* C8 Hf1 Si7 [#6]: r2SCAN meta-GGA lowest optical phonon frequency at Γ (imaginary shown as negative) 97.77 cm^-1, average high-frequency dielectric constant 7.730, direction-averaged n(0) 2.780
* Au2 Cd1 Ge1 Se4 [#121]: DFT-LDA lowest optical phonon frequency at Γ (imaginary shown as negative) -30.37 cm^-1
* Ba1 Cs1 I3 [#221]: PET-OMat-S (machine-learned potential) lowest optical phonon frequency at Γ (imaginary shown as negative) -27.21 cm^-1
* O3 Ti1 Y1 [#221]: PET-OMat-S (machine-learned potential) lowest optical phonon frequency at Γ (imaginary shown as negative) -136.2 cm^-1
* Nb1 P1 [#109], +0.8% biaxial strain in the (001) plane: PET-OMAD-S (machine-learned potential) lowest optical phonon frequency at Γ (imaginary shown as negative) 168.9 cm^-1
* B2 NiAl [#221], -1% uniaxial strain along [111]: DFT-LDA lowest optical phonon frequency at Γ (imaginary shown as negative) 317.2 cm^-1
* Pt1 S4 Ta1, 2D form, +3% biaxial strain in its plane: DFT (PBE) lowest optical phonon frequency at Γ (imaginary shown as negative) -63.24 cm^-1
* full-Heusler NbFe2Al [#225]: PET-OMat-S (machine-learned potential) lowest optical phonon frequency at Γ (imaginary shown as negative) 227.4 cm^-1
* ordered LiCl0.75Br0.25 [#65], -2% uniaxial strain along [100]: PET-OMAD-S (machine-learned potential) lowest optical phonon frequency at Γ (imaginary shown as negative) 92.82 cm^-1
* Pb2SnTiO6 [P4mm]: SevenNet-l3i5 (machine-learned potential) lowest optical phonon frequency at Γ (imaginary shown as negative) 18.26 cm^-1
* Bi1 Br1 O1 [#62], +2.25% biaxial strain in the (001) plane, other dimensions held: r2SCAN meta-GGA lowest optical phonon frequency at Γ (imaginary shown as negative) 25.83 cm^-1, average high-frequency dielectric constant 5.531, direction-averaged n(0) 2.352; vs experiment: Bi1 Br1 O1 (layered Bi1 Br1 O1, P4/nmm): refractive index = 2.2 (nanostructure, at 1550 nm, in the basal plane, spectral ellipsometry)
* S2 V1, 2D form, +1.5% uniaxial strain in its plane, at right angles to a shortest lattice vector: DFT (PBEsol) lowest optical phonon frequency at Γ (imaginary shown as negative) 247.7 cm^-1
* Nb1 Si2 Zr1 [#47], at 5 GPa: DFT (PBEsol) lowest optical phonon frequency at Γ (imaginary shown as negative) 55.50 cm^-1
* In1 O3 Ti1 [#161]: MACE-MPA-0 (machine-learned potential) lowest optical phonon frequency at Γ (imaginary shown as negative) 97.01 cm^-1
* In1 S1 Sc1 Te2, 2D form, -1% biaxial strain in its plane: DFT (PBEsol) lowest optical phonon frequency at Γ (imaginary shown as negative) 25.22 cm^-1
* Sr3GeS [P3m1]: MACE-MPA-0 (machine-learned potential) lowest optical phonon frequency at Γ (imaginary shown as negative) 39.00 cm^-1
* GeSi7 [Pmm2], +4.5% shear strain between [100] and [010]: PET-OMAD-S (machine-learned potential) lowest optical phonon frequency at Γ (imaginary shown as negative) 99.02 cm^-1
* tetragonal BiOCl, +4.5% uniaxial strain along [110]: revPBE+D3(BJ) lowest optical phonon frequency at Γ (imaginary shown as negative) 57.87 cm^-1
* Ag1 Ni1 Pt2 [#166]: EAM (force field) lowest optical phonon frequency at Γ (imaginary shown as negative) 46.82 cm^-1
* Ge1 Hf2 O8 Si1 [#82]: SevenNet-l3i5+D3(BJ) (machine-learned potential) lowest optical phonon frequency at Γ (imaginary shown as negative) 132.7 cm^-1
* In1 K1 Se2 [#115]: DFT (PBEsol) lowest optical phonon frequency at Γ (imaginary shown as negative) 37.59 cm^-1
* antiperovskite La3InN [Pm-3m], -3% biaxial strain in the (001) plane, other dimensions held: optB88-vdW lowest optical phonon frequency at Γ (imaginary shown as negative) 80.61 cm^-1
* Cu4SbAs [P4mm]: PET-OMAD-S (machine-learned potential) lowest optical phonon frequency at Γ (imaginary shown as negative) 71.80 cm^-1
* 2H-CuAlO2 [#194], +1.2% biaxial strain in the (0001) plane: r2SCAN meta-GGA lowest optical phonon frequency at Γ (imaginary shown as negative) 76.14 cm^-1, average high-frequency dielectric constant 5.178; vs experiment: unstrained CuAlO2 (R-3m): electronic permittivity = 5.1 (single crystal, in the basal plane, fit to refractive-index dispersion from interference fringes)